Computed values

compound  symmetry  case  functional  remark  result  observed
TlVS₂O₈  C2/m  -  r2SCAN meta-GGA  -  average nearest-neighbor distance at the 10-coordinate Tl site 3.058 Å  -
Ni₈CuAg  P4/m  -  r2SCAN meta-GGA  -  density of states within about 0.2 eV of the Fermi energy 1.030 states/eV per atom; spin polarisation of the electronic states near the Fermi level -66.28 %; largest single-site spin moment (m_max) 0.730 μ_B  -
Pb₂FeTaO₆ (lead iron tantalate)  P4/mmm  -  SevenNet-0 (machine-learned potential)  not the ground state  volume per atom 13 Å^3/atom  -
C₁₁H₇N  P2₁  at 1.5 GPa  HSE06+D3  -  computed minimum direct energy gap 3.453 eV  -
LaNaSeSO₈  P3m1  on the lattice of LaAgSeSO8  r2SCAN meta-GGA  -  average nearest-neighbour interatomic distance 1.715 Å; average nearest-neighbor distance at the 6-coordinate Na site 2.433 Å  -
Mg₂SnSiN₄  I-4  -4.5% biaxial strain in the (001) plane  r2SCAN meta-GGA  without LO-TO splitting  ω_max(Γ) 813 1/cm  -
TiNiSi-type TiPtGe  -  -  r2SCAN meta-GGA  -  lattice parameter a 6.408 Å; b-axis length 3.882 Å; c 7.519 Å; mass density 11.21 g/cm^3; average nearest-neighbour interatomic distance 2.517 Å; shortest bond length from Pt to its first coordination sphere 2.446 Å  a = 6.381, b = 3.891, c = 7.503 Å (on the paper's own axes)
CrTi₂HfN₄  Cmmm  +0.5% uniaxial strain along [010]  PET-OMat-S (machine-learned potential)  -  energy relative to the unstrained structure 0.321 meV atom⁻¹; uniaxial tensile stress (negative in compression) 2.105 GPa  -
MgPd₆Ga  P4/mmm  -  MACE-MPA-0 (machine-learned potential)  -  lowest ω_opt(Γ) (< 0 if imaginary) 78.18 1/cm  -
BaAl₄S₇  C2/c  -  HSE06 hybrid DFT  -  computed energy band gap 3.9 eV  -
BaMgSbH  P4/nmm  -  SevenNet-0 (machine-learned potential)  -  formation energy from the elements -0.8 eV atom⁻¹  -
V5MnNi4  P4/mmm  -  GGA-PBEsol  -  density of states within about 0.2 eV of the Fermi energy 1.007 states/eV per atom; spin polarisation of the electronic states near the Fermi level 10.96 %; elastic constant C11 394.7 GPa; elastic constant C12 96.78 GPa; elastic constant C13 165.9 GPa; elastic constant C33 368.1 GPa  -
ZrNbSnS₆  P3m1  -  HSE06 hybrid DFT  doubtful: it includes the strain energy of another functional's geometry  formation energy from the elements -1.0 eV atom⁻¹  -
NbCo₂Sn  Fm-3m  -  r2SCAN meta-GGA  doubtful: two programs disagree under PBEsol  imaginary part of the refractive index at 589 nm 2.641  -
InAl₃AsSb₃  Amm2  -  DFT-LDA  -  volume per atom 28 Å^3/atom  -
Ti₃Mo  I4/mmm  -  r2SCAN meta-GGA  -  volume per atom 16 Å^3/atom  -